Simulation summary

According to WC, a neutral vacancy on the In sublattice (V_In) (next to 1 As and 3 P) in In3PAs2 (P3m1) (24 atoms per supercell, pure elements as reference) (remark: doubtful: it includes the strain energy of another functional's geometry) has a formation energy of 4.02 eV.
According to rev-vdW-DF2, tetragonal BiOI (P4/nmm) has an electron effective mass of 0.26 m_e.
In experiments on SiO2 (P3221), the optical gap is 8.5 eV (the onset of absorption, not the exciton's peak, at 80 K, by optical absorption, on a single crystal). At the GGA-PBE level, a Ga substitutional on Si (Ga_Si) in SiO2 (R32) (1/9 substitution) shows a calculated widest gap near the Fermi level of 4.956 eV and a calculated gap between filled and empty levels of 0.000 eV.
At the GGA-PBE level, Na4OBr2 (I4/mmm) shows a calculated band gap of 2.17 eV.
In the lab, Ge (Fd-3m) shows a longitudinal speed of sound of 5400 m/s, a transverse speed of sound of 3.1 km/s (293 K) and a Debye temperature of 374 K (compiled low-temperature limit). At the r²SCAN level, alpha-Ge shows a longitudinal speed of sound in a polycrystal of 5.230 km/s, a transverse speed of sound in a polycrystal of 3.231 km/s and an elastic Debye temperature of 373.9 K.
According to SevenNet-0 (machine-learned potential), a Cl substitutional on Te (Cl_Te) in Pb2STe (R-3m) (1/7 substitution) has a substitution energy of -1.17 eV.
According to PBE+D3(BJ), a two-dimensional (2D) nanosheet of WMo2S6 (Cm) (layer number N = 1) has a formation energy of -0.90 eV/atom.
According to r²SCAN+rVV10, B2CSe (R3m) (remark: doubtful: it includes the strain energy of another functional's geometry) has a formation energy of 0.19 eV/atom.
According to GGA-PBEsol, Y2TaNbO8 (P2) has an electron effective mass of 3.06 m_e.
At the LAK level, LuVSe4 (I41/amd) (remark: doubtful: it includes the strain energy of another functional's geometry) shows a formation energy of -1.01 eV/atom.
At the PBE+D3(BJ) level, NbW3S5Se3 (Cm) (remark: doubtful) shows a density of states within about 0.4 eV of the Fermi level of 0.268 states/eV per atom.
Experiment gives MnGaGe (P4/nmm) a net moment of 0.553 μB/atom (at 4.2 K, from the saturation magnetisation). At the GGA-PBEsol level, MnGaGe (P4/nmm) shows a magnetic moment of 0.71 μB/atom.
At the MACE-MPA-0 (machine-learned potential) level, InScO3 (R3c) shows a shear modulus (Hill average) of 71.39 GPa, a Young's modulus (Hill average) of 186.7 GPa, an elastic constant C11 of 274.4 GPa, an elastic constant C12 of 134.2 GPa, an elastic constant C13 of 103.9 GPa and an elastic constant C33 of 234.2 GPa.
According to HSE06@PBE, InAl2AsSb2 (I-4m2) has a calculated smallest direct gap of 1.088 eV.
Experiment gives the (110) surface of InP (F-43m) a surface energy of 0.86 J/m² ((110) face, fracture surface energy). According to SevenNet-0+D3(BJ) (machine-learned potential), a (110) slab of ZB InP (8.4-Å-thick slab) has a surface energy of 0.74 J/m2.
According to SevenNet-0 (machine-learned potential), SrNbO3 (P4/mbm) has a formation energy of -2.79 eV/atom.